Calculations on N<sub>O</sub> in Sc<sub>2</sub>O<sub>3</sub> (scandium oxide) in R-3c (site fraction 1/24) with PBE yield a net magnetic moment of the simulation cell (spin only) of 1 μ_B.
Calculations on ordered ZnS<sub>0.8</sub>Se<sub>0.2</sub> in Imm2 with PET-MAD-S 1.6 (machine-learned potential) yield an atomic volume of 20.2 Å^3/atom.
When ZrO2 (P21/c) is measured, the volume is 11.88 Å³/atom (diffraction). Calculations on anatase-type zirconia with SevenNet-0+D3(BJ) (machine-learned potential) yield an atomic volume of 14.7 Å^3/atom.
Calculations on a (11-20) surface slab of K<sub>2</sub>PtC<sub>2</sub> (approximately 10 Å thick, indexed in the ordered unit cell, with Rb on the outermost K sites) with PBEsol yield a conduction band minimum below the vacuum level of 1.35 eV.